formula, space group, measured, functional, remark, formation enthalpy [eV per atom]
Pt₃AuY₂, P4mm, -, DFT (PBEsol), -, -0.9
lanthanum diantimonide (LaSb₂), P4/nmm, "LaSb2 (Cmce): formation enthalpy -276 kJ/mol, or -0.954 eV/atom (300 K, direct-reaction isoperibol calorimetry)", r2SCAN meta-GGA, doubtful: it relaxed to a cell whose proportions differ from the given one's by over 8%, -0.9